Simulation summary

According to PET-OMat-S (machine-learned potential), ordered W0.5Mo0.5N [Pnnm] ((001) plane strained biaxially by -1.6%) has a cell volume per atom of 9.9 Å³ per atom.
At the SevenNet-0 (machine-learned potential) level, Cs2Cd2I3Br3 [R-3m] shows a G_Hill of 10.04 GPa, an E_Hill of 26.28 GPa, a C11 of 36.10 GPa, a C12 of 16.00 GPa, a C13 of 16.89 GPa and a C33 of 34.69 GPa.
At the PBEsol level, orthorhombic tridymite (SiO2) [C222_1] (remark: doubtful) shows a hole conductivity effective mass (directional harmonic mean) of 2.388 m0.
According to PBEsol, Cd3ZnS4 [P-43m] has a G_Hill of 20.94 GPa, an E_Hill of 56.80 GPa, a C11 of 82.10 GPa, a C12 of 57.79 GPa and a C44 of 30.13 GPa.
According to PBEsol, HgPbSe2 [P3m1] has a heat of formation of -0.23 eV atom⁻¹.
At the HSE06@PBE level, ordered Hf0.5Zr0.5O2 [P-4m2] ((001) plane strained biaxially by -0.8%) shows a calculated minimum direct band gap of 6.412 eV.
In the lab, NbN (Fm-3m) shows a density of 8.47 g/cm³ (fcc) and a = 4.39 Å (cubic, 298 K). At the PBE level, δ-NbN shows a calculated density of 8.211 g/cm³, an average nearest-neighbour interatomic distance of 2.211 Å, a lattice constant a of 4.422 Å and a shortest interatomic distance involving Nb of 2.211 Å.
According to SevenNet-l3i5 (machine-learned potential), MnCoPd3Ni3 [P-4m2] (+1% uniaxial strain parallel to [001]) has a cell volume per atom of 13.0 Å³ per atom.
In experiments on Pd (phase not stated), the band gap is 0 eV (a metal, no gap). At the vdW-DF2 level, Pd [Cmcm] shows a calculated band-gap energy of 0.00 eV.
According to PBEsol, AlGaNAs [P3m1] has a cell volume per atom of 16.3 Å³ per atom.
At the PBE level, Hg5Sn [R32] (+1.5% uniaxial strain parallel to [0001]) shows a density of states N(E) averaged over approximately EF ± 0.2 eV of 0.346 states/eV per atom.
At the r2SCAN level, TiTaRu2 [P4/mmm] ((001) plane strained biaxially by +1%) shows a cell volume per atom of 15.2 Å³ per atom.
According to PET-OMat-S (machine-learned potential), Ga4Al4N7Sb [Cm] has a G_Hill of 70.40 GPa, an E_Hill of 174.3 GPa, a Voigt-Reuss-Hill Poisson ratio ν_VRH of 0.238, an isotropic aggregate VP of 6.486 km/s, a transverse wave speed cT in a polycrystalline solid of 3.801 km/s and a Debye temperature from elastic constants of 534.7 K.
According to PET-OMat-S (machine-learned potential), Mg2SnS3 [P-3m1] has a heat of formation of -1.04 eV atom⁻¹.
At the LDA level, Ga2AlBP4 [Pmm2] (remark: doubtful) shows a hole conductivity effective mass (directional harmonic mean) of 0.863 m0.
At the HSE06 level, tetragonal LiH2N shows a calculated band-gap energy of 4.94 eV.
According to PBE, Pb2HfTiO6 [Pmm2] ((100) plane strained biaxially by +2.4%) (remark: doubtful) has a me* of 1.36 m0.
When CaTa2O6 (phase not stated) is measured, the band gap is 4.0 eV. At the HSE06@PBE level, CaTa2O6 [P42/mnm] shows a calculated band-gap energy of 4.49 eV.
At the LDA level, Ti3Mo3Co7 [R3m] shows a calculated density of 8.981 g/cm³, an average nearest-neighbour interatomic distance of 2.414 Å, a lattice constant a of 4.671 Å, a cell length c of 24.77 Å and a Ti-site bond distance averaged over the first neighbor shell of 2.744 Å.
According to r2SCAN, SnSiGe2 [P3m1] (+3% biaxial strain in the (0001) plane) has a N(EF) of 0.042 states/eV per atom, an energy relative to the unstrained structure of 20.98 meV atom⁻¹ and a mean in-plane stress σ∥ (positive = tensile) of 4.237 GPa.
According to PBE+D3(BJ), AlBAsSb [R3m] (+1.5% biaxial strain in the (0001) plane, other dimensions held) has a density of states N(E) averaged over approximately EF ± 0.2 eV of 0.168 states/eV per atom, a Fermi velocity averaged over the Fermi surface of 3.808 10⁵ m/s, an energy relative to the unstrained structure of 3.585 meV atom⁻¹ and a mean in-plane stress σ∥ (positive = tensile) of 1.871 GPa.
Experimentally, TiO2 (P42/mnm) has a volume of 10.41 Å³/atom (diffraction). At the r2SCAN level, TiO2 [P4_2/nmc] shows a cell volume per atom of 9.8 Å³ per atom.
According to PBEsol, Mn2Fe3Co7 [Fmmm] (remark: doubtful) has a magnetic moment per atom of 0.70 μB/atom.
According to PET-OMat-S+D3(BJ) (machine-learned potential), CdCl2 [R-3m] (-1% uniaxial strain along [11-20]) has an energy relative to the unstrained structure of 0.325 meV atom⁻¹ and a longitudinal stress in uniaxial tension (+) or compression (−) of -0.433 GPa.